DFT results

Within SevenNet-0+D3(BJ) (machine-learned potential), monoclinic InAl2B2As5 (space group Cm) (remark: without LO-TO splitting) is found to have a highest phonon wavenumber at q = 0 (without LO–TO splitting) of 600 1/cm. Within HSE06, PbZrO3 (space group Amm2) is found to have a lattice constant a of 4.131 angstrom, a length of lattice vector b of 5.879 angstrom, a c-axis lattice parameter of 6.012 angstrom, a D_calc of 7.879 g/cm^3, an average nearest-neighbor distance of 2.094 angstrom and an average bond length from Pb to its 5 closest atoms of 2.582 angstrom. Experiment gives it a = 4.134, b = 5.89, c = 5.897 Å (diffraction, on the paper's own axes). Experiment gives PbZrO3 (Pbam) a density of 8.3 g/cm³. Within MACE-MPA-0 (machine-learned potential), HfZr5VSb2 (space group Amm2) is found to have a Voigt–Reuss–Hill shear modulus of 49.07 GPa, a Young's modulus (Voigt–Reuss–Hill average) of 127.3 GPa, a maximum phonon frequency at Γ (simulation cell) of 202.9 1/cm, a ΔH_mix relative to Zr6VSb2 (P-62m) and Hf6VSb2 (P-62m) of 8.789 meV per atom, a Voigt-Reuss-Hill Poisson ratio ν_VRH of 0.297 and a longitudinal wave speed c_L in a polycrystal of 4.629 km/s. Within PBEsol, a neutral Al vacancy (next to 4 Ag and 8 Al) in AgAl (space group C2/m) (24-atom cell) is found to have an average DOS within approximately ±0.4 eV of the Fermi level of 0.306 states/eV per atom. tetragonal NbRhPtPd (space group I-4m2) was studied in r2SCAN+SOC, where its average DOS within approximately ±0.4 eV of the Fermi level equals 0.642 states/eV per atom. Within r2SCAN, hexagonal TaFeGe (space group P-62m) is found to have a lowest optical phonon frequency at Γ (imaginary shown as negative) of -66.78 1/cm. Within HSE06, Sn4SO7 (space group R3) is found to have a median of the optical transition energies of 8.211 eV. Within PBEsol, orthorhombic Sr4FePtO8 (space group Cmmm) is found to have a theoretical E_gap of 0.00 eV. A scandium atom occupying a titanium lattice site in L12 TiPd3 (11.1% Sc) was studied in PBEsol (remark: doubtful: the average over energy may be far from the value at the Fermi level itself, and can even change the other way), where its average DOS within approximately ±0.4 eV of the Fermi level equals 0.481 states/eV per atom. rhombohedral RbLaTl2Br6 (space group R3) was studied in HSE06, where its theoretical max. energy gap near E_F equals 4.871 eV and its theoretical E_LUMO − E_HOMO equals 4.871 eV. W substituting for Cu in stannite Cu2ZnGeSe4 (space group I-42m) (1 in 8) was studied in PET-OMat-S (machine-learned potential), where its ΔE_sub equals 2.89 eV. Within HSEsol, the (010) surface of WInO4 (space group Cmmm) (7.0 Å film) is found to have an average DOS within approximately ±0.2 eV of the Fermi level of 0.366 states/eV per atom. A neutral missing titanium atom (next to 1 C, 2 N and 3 O) in triclinic Ti6CN2O3 (space group P-1) (36-atom cell) was studied in HSE06, where its average DOS within approximately ±0.4 eV of the Fermi level equals 0.271 states/eV per atom. Within PBEsol, a (110) surface slab of Ba2SrZn (about 8 Å thick, with Ca for the outermost Ba) is found to have a work function φ of 2.75 eV. tetragonal CaCd3O4 (space group P4/mmm) was studied in r2SCAN+rVV10, where its average DOS within approximately ±0.4 eV of the Fermi level equals 0.038 states/eV per atom. Within PBEsol, the (11-20) surface of Rb2NaIrBr6 (space group P-3m1) (11.0 Å film) is found to have an ionization potential of 5.24 eV. Within GAM, Mn substituting for Al in TaCo2Al (space group Fm-3m) (1 in 8) (remark: doubtful: it includes the strain energy of another functional's geometry) is found to have a ΔE_sub of 0.90 eV. Within r2SCAN, the tetragonal ordered Mg0.2Cd0.8S (1 0 0) surface (space group I-4m2) (8.2 Å film) is found to have a conduction band minimum below the vacuum level of 3.99 eV. A phosphorus atom occupying an arsenic lattice site in orthorhombic Cu3AsS2Se2 (space group Fmm2) (1 in 4) was studied in LDA (remark: doubtful: it includes the strain energy of another functional's geometry), where its ΔE_sub equals -0.31 eV. Within LDA, Co3NiMn4 (space group Im-3m) is found to have a net magnetic moment μ of 2.06 μB/atom. A manganese atom occupying a nickel lattice site (site 1 of 4) in monoclinic ordered TiNiGe0.75Si1.25 (space group Pm) (1 in 8) was studied in r2SCAN, where its lattice constant a equals 5.817 angstrom, its length of lattice vector b equals 3.005 angstrom, its c-axis lattice parameter equals 13.10 angstrom, its average distance from the dopant site to its 6 nearest neighbors equals 2.434 angstrom and its relative variation of the volume per atom equals -0.096 %. Within HSE06, orthorhombic Lu5Sn3O (space group Fmmm) is found to have an average DOS within approximately ±0.4 eV of the Fermi level of 0.469 states/eV per atom. A tin atom occupying an iron lattice site in full-Heusler Co2FeSi (12.5% Sn) was studied in PBEsol, where its lattice constant a equals 5.596 angstrom, its average distance from the dopant site to its 8 nearest neighbors equals 2.495 angstrom and its relative variation of the volume per atom equals 2.533 %. the cubic NiBi2 (1 1 0) surface (space group Pa-3) (9.2 Å film) was studied in vdW-DF3-opt1, where its average DOS within approximately ±0.4 eV of the Fermi level equals 0.611 states/eV per atom. Within r2SCAN+SOC, a neutral S vacancy (site 2 of 4) in CdZn5S4Te2 (space group P3m1) (36-atom cell, from the pure elements) (remark: doubtful: it includes the strain energy of another functional's geometry) is found to have a formation enthalpy of 4.03 eV. Within LDA+U, orthorhombic Ca2VO4 (space group Pbam) is found to have a maximum atom-resolved spin moment of 1.007 μB. Within mBEEF, a neutral tellurium interstitial in trigonal ordered Hg0.5Zn0.5Se0.5Te0.5 (space group P3m1) (32-atom cell, from the pure elements) (remark: doubtful: it includes the strain energy of another functional's geometry) is found to have a formation enthalpy of 3.31 eV. Within r2SCAN, neutral interstitial hydrogen in tetragonal U2IrC2 (space group I4/mmm) (25-atom cell, from the pure elements) (remark: doubtful) is found to have a formation enthalpy of -0.17 eV. monoclinic InCoTiS3 (space group P2_1/m) was studied in HSE06 (remark: doubtful: the average over energy may be far from the value at the Fermi level itself, and can even change the other way), where its average DOS within approximately ±0.4 eV of the Fermi level equals 0.058 states/eV per atom and its spin polarization P close to the Fermi level equals -82.89 %. Within MACE-MPA-0 (machine-learned potential), a neutral titanium antisite on the gold site (next to 2 Au, 2 Ti and 8 Zn) in orthorhombic TiAu2Zn2 (space group Cmcm) (30-atom cell, from the pure elements) (remark: doubtful: it relaxed to a cell whose proportions differ from the given one's by over 8%) is found to have a formation enthalpy of 0.49 eV. the hexagonal UAuSn (11-20) surface (space group P6_3/mmc) (10.0 Å film) was studied in PBEsol, where its surface energy σ equals 1.05 J/m^2. the orthorhombic PtAg (0 1 0) surface (space group Pmmn) (7.1 Å film) was studied in rMS-RPBEl, where its theoretical E_gap equals 0.00 eV.